Calculated properties

The (11-20) surface of HfZrN2 (P-6m2) (9.4 Å film) was studied in LDA, where its γ_surf equals 3.1 J m-2.
Within LDA, ε-Au3In is found to have a cell volume per atom of 18 Å^3/atom. As measured, it has a volume of 17.98 Å³/atom (diffraction).
Li2TaNbO6 (R3) was studied in GW (G0W0@PBEsol), where its calculated band gap equals 5.2 eV.
MgH2MoO5 (P-1) was studied in PBEsol, where its E_form equals -2.0 eV/atom.
Si3Ge3N8 (R-3m) was studied in revPBE, where its conduction-band effective mass equals 0.33 m0.
Within PW91, the (101) surface plane of L10 AuAg (P4/mmm) (7.2 Å slab) (remark: doubtful: it includes the strain energy of another functional's geometry) is found to have a γ_surf of 0.7 J m-2.
A neutral niobium antisite on the indium site in Nb6AlIn (Pm-3) (32-site supercell, all Δμ = 0 relative to the elemental phases) was studied in r²SCAN, where its E_f equals -0.2 eV.
The neutral silicon vacancy in a sheet of Pb3SiC2 (24-site supercell, all Δμ = 0 relative to the elemental phases) was studied in RPBE, where its E_f equals 1.8 eV.
Within r2SCAN+rVV10, the (100) surface plane of Zr2Au (I4/mmm) (8.3 Å slab) is found to have an electronic density of states near the Fermi level (within about 0.2 eV) of 0.974 states/eV per atom.
Within AM05, a (10-11)-oriented film of TiO (approximately 7 Å thick, with Se on the outermost O sites) is found to have an electronic density of states near the Fermi level (within about 0.2 eV) of 0.696 states/eV per atom.
Within r²SCAN, BeZn2Te3 (Imm2) is found to have a mean high-frequency relative permittivity of 7.524 and a long-wavelength index of refraction (isotropic average) of 2.743.
Within LDA, the (110) surface plane of GeSiO4 (C2221) (10.2 Å slab) is found to have an electron affinity (EA) of 5.0 eV.
Within PBE, the (110) surface of W5Re2 (C2/m) (12.9 Å film) is found to have an electronic density of states near the Fermi level (within about 0.2 eV) of 0.860 states/eV per atom.
TlPbI3 (Cmcm) was studied in r²SCAN (remark: doubtful), where its harmonic average of the effective mass of holes over crystal directions equals 0.759 m0.
Within PBEsol, the (100) surface plane of Sc3AlN4 (I4/mmm) (11.0 Å slab) is found to have an average nearest-neighbor distance of 2.110 Å, a z_max − z_min of the slab's atomic positions of 8.821 Å and a minimum nearest-neighbour distance of 2.022 Å.
Within PBE, the (100) surface plane of NiFe (P4/nmm) (7.5 Å slab) is found to have an average nearest-neighbor distance of 2.411 Å, a z_max − z_min of the slab's atomic positions of 6.074 Å and a minimum nearest-neighbour distance of 2.373 Å.
Within r²SCAN, Si6SnGe5 (P31m) is found to have an incompressibility of 80 GPa.
The (100) surface plane of FeNiB2 (Pmn21) (6.1 Å slab) was studied in PET-OMat-S (machine-learned potential), where its γ_surf equals 2.8 J m-2.
A neutral Ge-on-Mg antisite (site 2 of 2) in Mg2GeSiN4 (Pc) (32-atom cell, from the pure elements) was studied in PBE (remark: doubtful: it includes the strain energy of another functional's geometry), where its E_f equals 4.3 eV.
The (001) surface of rock-salt CaO (Fm-3m) (9.7 Å film) was studied in MACE-MPA-0 (machine-learned potential), where its γ_surf equals 0.7 J m-2. When CaO (Fm-3m) is measured, the mean surface energy is 1.3 J/m².
A freestanding sheet of MoSSe (biaxially strained in-plane by +1%) was studied in HSE06@PBE (remark: doubtful), where its electron affinity (EA) equals 3.3 eV.
The neutral cobalt vacancy in CoNiSi4 (R-3m) (24-site supercell, all Δμ = 0 relative to the elemental phases) was studied in LDA, where its E_f equals 3.3 eV.
The (10-10) surface plane of ZrN (P63/mmc) (11.0 Å slab) was studied in LDA (remark: doubtful: it includes the strain energy of another functional's geometry), where its γ_surf equals 2.0 J m-2.
Within vdW-DF-cx, a freestanding sheet of LuVS6 (Pm) (2L) (remark: doubtful) is found to have a vacuum work function of 4.8 eV.
Within PBEsol, a freestanding sheet of ZrTeSe is found to have an electron affinity (EA) of 5.1 eV.
Within PBEsol, the neutral indium vacancy in CsInO2 (P63/mmc) (32-atom supercell) is found to have a net μ_spin per cell of 2.999 μ_B and a maximum local spin moment of 0.389 μ_B.
NaMnP (P4/nmm) was studied in PBEsol, where its cell volume per atom equals 16 Å^3/atom.
Within r2SCAN+D3(BJ), the (001) surface of alpha-cristobalite-like CO2 (P41212) (16.9 Å film) is found to have a γ_surf of -0.4 J m-2.
Ga substituting for Sn (site 1 of 2) in NaLiSn4As4 (P-1) (1 in 12) was studied in PET-OMat-S (machine-learned potential), where its substitution energy equals 0.1 eV.
Within SevenNet-l3i5 (machine-learned potential), MgMnGe (P4/nmm) is found to have a cell volume per atom of 16 Å^3/atom. In the lab, it shows a volume of 17.21 Å³/atom (diffraction).
Within LDA, a freestanding sheet of rhombohedral Sb2Se3 (3L) is found to have a valence band maximum below the vacuum level of 5.4 eV. In experiments on Sb2Se3 (orthorhombic, Pbnm setting, Pnma), the ionisation energy is 5.13 eV ((100) face, XPS valence band edge and secondary electron cut-off).
GaAl2B2N5 (R3m) was studied in PBEsol, where its a equals 2.917 Å and its c-axis lattice parameter equals 35.95 Å.